Computed values

HgK4As2 in R-3m, rhombohedral / r2SCAN+rVV10 / mass per unit volume 3.23 g/cm³ / cohesion energy 2.06 eV atom⁻¹
Rb3SiF7 in P4/mbm, tetragonal / r2SCAN meta-GGA / atomic volume 16 Å^3/atom [expt.: volume = 16.77 Å³/atom (diffraction)]
Hg2Gd6N in P4/mmm, tetragonal / r2SCAN meta-GGA / bulk elastic modulus 61 GPa
IrZrP in Imm2, orthorhombic / r2SCAN meta-GGA / heat of formation -1.3 eV atom⁻¹
Zn2SiS4 in Pc, monoclinic / DFT (PBE) / mass per unit volume 3.27 g/cm³ / cohesion energy 3.44 eV atom⁻¹
ThTc2 in P63/mmc / r2SCAN meta-GGA / magnetization M 0.0 μ_B/atom
MgMn3CoNi3 in Pmmm / r2SCAN meta-GGA / maximum local moment m_max 3.54 μB / magnetic polarization J 1.65 T / magnitude of the spin polarisation of the Fermi-level density of states 96 % / energy of the lowest non-ferromagnetic order relative to the ferromagnetic state 54 meV per magnetic atom
Na2CsAs in Fm-3m, cubic / r2SCAN meta-GGA / atomic volume 29 Å^3/atom
YNaTe2 in R3m, rhombohedral / r2SCAN meta-GGA / magnetization M 0.0 μ_B/atom
Sc2CaTe4 in R-3m, rhombohedral / DFT (PBE) / theoretical direct band gap 1.46 eV
SnLiNaS3 in Cc, monoclinic / r2SCAN meta-GGA / mass per unit volume 2.82 g/cm³ / signed distance to the hull of all other phases (positive above) 33 meV per atom / cohesion energy 3.47 eV atom⁻¹
Fe2AgO4 in P-1, triclinic / r2SCAN meta-GGA / maximum local moment m_max 3.82 μB / magnetic polarization J 0.26 T / energy of the lowest non-ferromagnetic order relative to the ferromagnetic state -87 meV per magnetic atom